Computed values

MgScCu<sub>4</sub> [F-43m], -2% uniaxial strain along [111] by HSE06 hybrid DFT => volume 14.7 Å³/atom
BaSrW2O8 [I-4] by r2SCAN-L => volume 15.8 Å³/atom
Nb<sub>6</sub>Cr [C2/m], -0.5% uniaxial strain along [100] by r2SCAN meta-GGA => volume 17.1 Å³/atom
BaCdF<sub>4</sub> [Cmc2<sub>1</sub>] by DFT (PBEsol) => volume 17.0 Å³/atom
CdHg<sub>3</sub>ZnTe<sub>5</sub> [Imm2], at 2 GPa by r2SCAN meta-GGA => volume 32.5 Å³/atom
CoPtF<sub>6</sub> [R-3], +0.8% biaxial strain in the (10-10) plane by r2SCAN meta-GGA => volume 12.4 Å³/atom [experimental value: unstrained CoPtF6 (R-3): volume 12.46 Å³/atom (diffraction)]
Zn5S4Te [R3m], at 1.5 GPa by r2SCAN+SOC => volume 20.8 Å³/atom
TiRuAl [P-62m] by MACE-MPA-0 (machine-learned potential) => volume 15.0 Å³/atom
MgSc<sub>2</sub>Cd [P4/mmm] by PET-OMat-S (machine-learned potential) => volume 22.6 Å³/atom
CsInF2Cl2 [P4/mmm] by DFT (PBEsol) => volume 25.0 Å³/atom
PtSSe [Pmn2<sub>1</sub>] by vdW-DF3-opt2 => volume 20.4 Å³/atom
ScLaInSn [F-43m] by r2SCAN meta-GGA => volume 26.9 Å³/atom
Nb<sub>3</sub>Zn [Pm-3n] by BEEF-vdW => volume 17.4 Å³/atom
InSbO<sub>3</sub> [R3m], at 4.5 GPa by AM05 => volume 15.0 Å³/atom
BaPtH4 [Immm] by OFR2 => volume 13.6 Å³/atom
GaIn<sub>3</sub>N<sub>3</sub>As [P3m1] by HSE12s => volume 16.8 Å³/atom
Ga<sub>3</sub>NPSb [P3m1] by r2SCAN meta-GGA => volume 19.8 Å³/atom
Mg2STe [P3m1] by PBEsol+D3(BJ) => volume 26.6 Å³/atom
Mg3HgS4 [P-43m], -1.5% uniaxial strain along [001] by DFT (PBEsol) => volume 23.1 Å³/atom
stannite CCdTS by MACE-MPA-0 (machine-learned potential) => volume 21.8 Å³/atom
ScRhAu<sub>2</sub> [P4/mmm] by r2SCAN meta-GGA => volume 16.5 Å³/atom
TaW<sub>4</sub>Nb [P-3m1] by DFT (PBEsol) => volume 16.2 Å³/atom
Pb<sub>3</sub>Sn<sub>3</sub>S<sub>2</sub>Se<sub>4</sub> [P-3m1] by SG4 => volume 26.1 Å³/atom
BaLuO6Br [P312] by DFT-LDA => volume 15.0 Å³/atom
Sc<sub>3</sub>In<sub>2</sub>Ga [P4/mmm] by PET-MAD-S 1.6 (machine-learned potential) => volume 21.0 Å³/atom
LaPtGe [Fdd2] by PET-OMAD-S (machine-learned potential) => volume 22.4 Å³/atom
Co<sub>2</sub>NiCu<sub>3</sub>Sn<sub>6</sub> [R-3], at 8 GPa by PET-OMAD-S (machine-learned potential) => volume 16.2 Å³/atom
MoW<sub>3</sub>S<sub>4</sub>Se<sub>4</sub> [P1] by r2SCAN+rVV10 => volume 19.4 Å³/atom
SnN2 [Pa-3] by WC => volume 11.0 Å³/atom
Cu2NiSiO4 [P2/m], -0.8% uniaxial strain along [001] by AM05+U => volume 9.8 Å³/atom
4H-gold [P6<sub>3</sub>/mmc] by LDA+SOC => volume 16.5 Å³/atom [experimental value: Au (Fm-3m): volume 16.96 Å³/atom (diffraction)]
CdB2GeO6 [R-3] by SevenNet-0 (machine-learned potential) => volume 10.1 Å³/atom